- 9R-barium ruthenate (R-3m), Ba-site Rb (site 2 of 2), 1 out of 6: r2SCAN meta-GGA DOS near EF (about ±0.4 eV) 0.588 states/eV per atom
- ZrMn2Pd9 (P4/mmm), Ag substituting for Pd (site 4 of 4), 1 in 18: BEEF-vdW DOS near EF (about ±0.4 eV) 0.616 states/eV per atom, spin polarization around the Fermi energy 7.24 %, net spin magnetic moment per cell 16.73 Bohr magnetons, largest on-site spin moment 3.909 Bohr magnetons
- V2SiO5 (I41/amd), vanadium-site Cd, 1 out of 8: DFT (PBEsol) (remark: doubtful: the moment doesn't fit the electron count, so bands are partly filled on this k-mesh) DOS near EF (about ±0.4 eV) 0.547 states/eV per atom, spin polarization around the Fermi energy 77.32 %, net spin magnetic moment per cell 11.22 Bohr magnetons, largest on-site spin moment 1.458 Bohr magnetons
- Ti3C2Si MAX phase, Si-site Pd, 1 out of 8: HSE06 hybrid DFT DOS near EF (about ±0.4 eV) 0.260 states/eV per atom
- A15 Ta3Au (Pm-3n), Pd substituting for Ta, 1 in 24: optPBE-vdW DOS near EF (about ±0.4 eV) 1.008 states/eV per atom
- Sc6Si2Te3Se (P-1), neutral Te vacancy (site 2 of 2), periodic cell with 36 atoms: r2SCAN+SOC DOS near EF (about ±0.4 eV) 0.429 states/eV per atom
- Ca6TaO8 (I4/mmm): r2SCAN meta-GGA DOS near EF (about ±0.4 eV) 0.313 states/eV per atom
- Sr2Au3Ga4Sb (C222), Li substituting for Ga (site 2 of 3), 1 in 12: r2SCAN meta-GGA DOS near EF (about ±0.4 eV) 0.388 states/eV per atom
- perovskite Ti3AlC: HSE06 hybrid DFT DOS near EF (about ±0.4 eV) 0.448 states/eV per atom, shear modulus (VRH average) 118.5 GPa, E_VRH 288.9 GPa, stiffness matrix element C11 362.7 GPa, stiffness matrix element C12 75.59 GPa, stiffness matrix element C44 104.2 GPa [lab value: shear modulus 83.4 GPa (powder), Young's modulus 208.9 GPa (powder)]
- La2MoO5 (I4/m): DFT (PBEsol) (remark: doubtful: the moment doesn't fit the electron count, so bands are partly filled on this k-mesh) DOS near EF (about ±0.4 eV) 0.221 states/eV per atom, spin polarization around the Fermi energy 12.39 %, largest on-site spin moment 0.324 Bohr magnetons
- Au8Cu3 (C2/m), neutral Cu vacancy (next to 12 Au), periodic cell with 33 atoms: r2SCAN+SOC DOS near EF (about ±0.4 eV) 0.293 states/eV per atom
- La4In3 (R-3): r2SCAN+SOC DOS near EF (about ±0.4 eV) 0.937 states/eV per atom
- Sc6FeZn5 (Immm): HSE06 hybrid DFT DOS near EF (about ±0.4 eV) 0.472 states/eV per atom
- NbW3S3Se5 (Pm), neutral Se vacancy (site 1 of 5), 24-atom cell: rev-vdW-DF2 (remark: doubtful: the average over energy may be far from the value at the Fermi level itself, and can even change the other way) DOS near EF (about ±0.4 eV) 0.182 states/eV per atom
- CrMo3B4 (Cm): r2SCAN meta-GGA DOS near EF (about ±0.4 eV) 0.484 states/eV per atom, energy relative to the composition-weighted average of CrB and MoB in their Cmcm forms 30.35 meV atom⁻¹
- ordered Ge0.5Si5.5C (Cm): DFT (PBEsol) DOS near EF (about ±0.4 eV) 0.080 states/eV per atom
- LuCoH3 (Cmcm): r2SCAN-L DOS near EF (about ±0.4 eV) 0.235 states/eV per atom
- Ba2LaHfO6 (C2/m), neutral Hf interstitial, 30-atom cell: BEEF-vdW (remark: doubtful: the average over energy may be far from the value at the Fermi level itself, and can even change the other way) DOS near EF (about ±0.4 eV) 0.091 states/eV per atom
- Sc2HfTaC4 (P2/m), neutral Sc-on-Hf antisite defect, periodic cell with 32 atoms: AM05 DOS near EF (about ±0.4 eV) 0.364 states/eV per atom
- Ti2CoGa (P4/mmm), Co-site Pd, 1 out of 8: HSE06 hybrid DFT DOS near EF (about ±0.4 eV) 0.568 states/eV per atom
- Fe3Co (Cmmm): r2SCAN meta-GGA DOS near EF (about ±0.4 eV) 0.449 states/eV per atom, spin polarization around the Fermi energy -40.88 %, largest on-site spin moment 2.873 Bohr magnetons
- HfTaRu2 (Fm-3m): HSE06 hybrid DFT DOS near EF (about ±0.4 eV) 0.683 states/eV per atom
- Zr4ZnC2Bi (P-6m2), neutral C vacancy, 32-atom cell: DFT (PBEsol) DOS near EF (about ±0.4 eV) 0.592 states/eV per atom
- Ti2NbSn (Ama2), neutral Ti vacancy (site 1 of 2), periodic cell with 32 atoms: DFT (PBEsol) DOS near EF (about ±0.4 eV) 1.276 states/eV per atom
- Ca2Pt7GaSi3 (I-4m2), neutral Pt vacancy (site 2 of 4), periodic cell with 26 atoms: r2SCAN+D3(BJ)-ATM+SOC DOS near EF (about ±0.4 eV) 0.284 states/eV per atom
- ScTi2Ga4 (I4/mmm), neutral Sc-on-Ga antisite defect, periodic cell with 28 atoms: DFT (PBEsol) DOS near EF (about ±0.4 eV) 0.829 states/eV per atom
- Heusler TiCu2Al: AM05 DOS near EF (about ±0.4 eV) 0.466 states/eV per atom
- Ir2ZnGa (P4/mmm), neutral Ir-on-Zn antisite defect, periodic cell with 32 atoms: HSE06 hybrid DFT DOS near EF (about ±0.4 eV) 0.211 states/eV per atom
- CaLa2Cu4Si4 (Immm): DFT (PBEsol) DOS near EF (about ±0.4 eV) 0.451 states/eV per atom
- YPdZn (P31m), Zn-site Au, 1 out of 9: r2SCAN+SOC DOS near EF (about ±0.4 eV) 0.614 states/eV per atom
- Fe2CoNiGe8 (Immm): DFT-LDA DOS near EF (about ±0.4 eV) 0.385 states/eV per atom, spin polarization around the Fermi energy 21.50 %, largest on-site spin moment 0.731 Bohr magnetons
- PtPdAuBi (F-43m), Bi-site Pb, 1 out of 8: DFT (PBEsol) (remark: doubtful) DOS near EF (about ±0.4 eV) 0.410 states/eV per atom